Simulation summary

CoNb2O6 [Pbcn] | revPBE | static dielectric constant: 33.8 [lab value: static permittivity = 22 (ceramic, at 6.7 GHz)]
scheelite-type BaMoO4 [I41/a] | r2SCAN | static dielectric constant: 9.4 [lab value: static permittivity = 9.3 (ceramic, microwave frequency)]
lithiophilite (LiMnPO₄) | revPBE+D3 (remark: D3 may have made this false) | static dielectric constant: 9.8
ZnAl₂O₄ spinel [No. 227] | revPBE | static dielectric constant: 9.8 [lab value: static permittivity = 8.5 (ceramic, at 12.3 GHz)]
defect stannite HgIn₂Te₄ | PBE | static dielectric constant: 16.8 [lab value: static permittivity = 11.06 (defect stannite, single crystal, in the basal plane, 300 K, infrared reflectivity)]
CsCl-type CsI | PBE | static dielectric constant: 9.2 [lab value: static permittivity = 6.59]
cubic BaSnO₃ [No. 221] | r2SCAN+rVV10 | static dielectric constant: 17.6 [lab value: static permittivity = 18 (perovskite, 298 K)]
α-GeSe [No. 62] | r2SCAN0 | static dielectric constant: 14.3
rock-salt SrSe [No. 225] | LDA | static dielectric constant: 11.3 [lab value: static permittivity = 8.5]
NbSbO4 [Pna21] | r2SCAN+D3 | static dielectric constant: 63.4
α-LiZnPO₄ | PBE+D3 | static dielectric constant: 6.0
spinel CdCr₂O₄ [No. 227] | PBE+U | static dielectric constant: 11.0
orthorhombic GeS | PBEsol | static dielectric constant: 31.1 [lab value: static permittivity = 25.1 (along c)]
beta-Bi₂Mo₂O₉ | HSE06 | static dielectric constant: 37.7 [lab value: static permittivity = 38 (ceramic, at microwave frequency)]
scheelite-type KIO₄ | PBE | static dielectric constant: 6.5 [lab value: static permittivity = 5.09 (scheelite structure, polycrystal, 298 K)]
barium nickel fluoride (BaNiF₄) [No. 36] | r2SCAN+D4, with HSE06's ε∞ | static dielectric constant: 9.8